DFT results

When HfLaN2 (space group R-3m, no. 166) is calculated with r2SCAN, the V/N is 14.3 Å3/atom.

When a (110)-oriented RuZr4Te4 surface (space group I4/m, no. 87) is calculated with r2SCAN, the work function Φ is 3.53 eV.

We ran the study of adsorption in the RPA (on RPBE's orbitals and structures) on the (001) surface of YNi2Ge2 (space group I4/mmm) and found that its energy of on-top CO relative to the most favourable alternative site in the random-phase approximation is 0.13 eV.

When Ga2Rh5Ge (space group Pbam, no. 55) is calculated with r2SCAN, the V/N is 13.8 Å3/atom.

When the (31-2) surface of Y4Se3S2 (space group C2/m) is calculated with r2SCAN, the work function Φ is 2.83 eV.

When Au16Pd40Ta8B (space group Pmmm, no. 47) (spin polarization neglected) is calculated with r2SCAN, the crystal density is 14.46 g cm⁻³, the atomisation energy per atom is 4.75 eV atom⁻¹ and the DOS at the Fermi level is 0.421 per eV per atom.

We ran r2SCAN on WV8In7O28 (space group C2, no. 5) and found that its shear modulus is 45 GPa and its elastic modulus is 123 GPa.

When Sr8As5I (space group I-4, no. 82) is calculated with r2SCAN+rVV10, the crystal density is 4.63 g cm⁻³, the E_hull (compound itself excluded from the hull) is -10 meV/atom and the atomisation energy per atom is 3.77 eV atom⁻¹.

We ran r2SCAN on In3Pd12Ta (space group Cmmm, no. 65) and found that its bulk modulus B is 172 GPa.

When LiLaC2N4 (space group P21/m, no. 11) is calculated with the study of doping limits (r2SCAN+rVV10, against HSE06's band edges), the depth of the n-type pinning level below the bottom of the conduction band is 0.37 eV and the p-type doping limit above the VBM is 1.68 eV.

We ran r2SCAN+rVV10 on the (112) surface of (XeF2)(IF5) (space group I4/m) and found that its surface energy is 0.15 J/m².

When a (1-20)-oriented Ni2Sc3 surface (space group P-1, no. 2) (spin polarization neglected) is calculated with r2SCAN, the work function Φ is 3.51 eV.

We ran r2SCAN on ZnPt8Pd2 (space group C2/m, no. 12) and found that its bulk modulus B is 242 GPa.

We ran r2SCAN+rVV10 on a (001)-oriented Zr2Si surface (space group I4/mcm, no. 140) and found that its work function Φ is 4.31 eV.

We ran r2SCAN on pyrochlore Sn2Tb2O7 and found that its crystal density is 7.84 g cm⁻³ and its E_hull (compound itself excluded from the hull) is -82 meV/atom.

We ran GW (G0W0@r2SCAN) on Sm2O2Te (space group I4/mmm) (start: r²SCAN) (remark: 4f levels left out) and found that its theoretical Eg is 2.77 eV.

We ran r2SCAN+rVV10 on LaGeI (space group P-3m1, no. 164) and found that its crystal density is 5.78 g cm⁻³, its E_hull (compound itself excluded from the hull) is 9 meV/atom, its atomisation energy per atom is 4.54 eV atom⁻¹ and its DOS at the Fermi level is 0.36 per eV per atom.

We ran r2SCAN+rVV10 on Nb2Te2S (space group P21/m) and found that its crystal density is 6.94 g cm⁻³, its E_hull (compound itself excluded from the hull) is 31 meV/atom, its atomisation energy per atom is 5.12 eV atom⁻¹ and its DOS at the Fermi level is 0.37 per eV per atom.

When Ag2SeCl6 (space group R-3, no. 148) is calculated with r2SCAN+D4, the magnetization M is 0.00 Bohr magnetons per atom.

We ran r2SCAN+U on SrFe2O(PO4)2 (space group Pnma) and found that its formation energy per atom is -2.47 eV atom⁻¹.

When Bi2Au6Ca (space group P3m1, no. 156) is calculated with r2SCAN, the formation energy per atom is -0.28 eV atom⁻¹.

We ran r2SCAN+rVV10 on Cu2CdSiTeSe3 (space group Cm) and found that its formation energy per atom is -0.38 eV atom⁻¹.

When Ga2BiSe4 (space group P4/nnc, no. 126) is calculated with r2SCAN, the magnetization M is 0.00 Bohr magnetons per atom.

We ran r2SCAN on a (100)-oriented skutterudite CoAs3 surface and found that its r²SCAN ΔE_ads(F) is -0.112 eV.

We ran r2SCAN on a (110)-oriented Hf2ScSb surface (space group I-4, no. 82) (remark: on (110), with the saddle 1.02 eV below the gas) and found that its r2SCAN activation energy for H2O dissociation from the gas phase is 0.00 eV.

When interstitial Ag in rhombohedral perovskite AlBiO3 is calculated with the study of a defect (r2SCAN, against HSE06's band edges), the E_form (mid-gap Fermi level, growth conditions favoring the defect) is 5.13 eV and the formation energy of the interstitial with the Fermi level at midgap, referenced to the pure element is 5.13 eV.

When Cu9Mg2Gd (space group P63/mmc, no. 194) is calculated with r2SCAN (remark: the magnetic order is undecided), the largest local moment is 7.07 μ_B, the magnetization is 0.00 T, the Fermi-level spin polarization magnitude is 0.00 % and the lowest energy among non-FM spin configurations, referenced to FM is -4 meV per magnetic atom. In the lab, it shows a saturation moment per atom of 0.5833 μB (single crystal, in a saturating field, magnetisation isotherm).

When MgZn2-type Ru2Zr is calculated with r2SCAN, the shear modulus is 67 GPa and the elastic modulus is 184 GPa.

We ran r2SCAN on a (100)-oriented Ca8Mg8GeO32As7F8 surface (space group C2, no. 5) and found that its valence band maximum below the vacuum level is 6.54 eV.

We ran r2SCAN on the (001) surface of NdZrIr (space group Pnma) and found that its surface energy is 1.24 J/m².

When wurtzite MgS (space group P63mc) is calculated with HSE06+D3, the theoretical Eg is 4.72 eV.

When AlZnAsS (space group Pmn21, no. 31) is calculated with r2SCAN+rVV10, the crystal density is 3.94 g cm⁻³, the E_hull (compound itself excluded from the hull) is 2 meV/atom and the atomisation energy per atom is 3.68 eV atom⁻¹.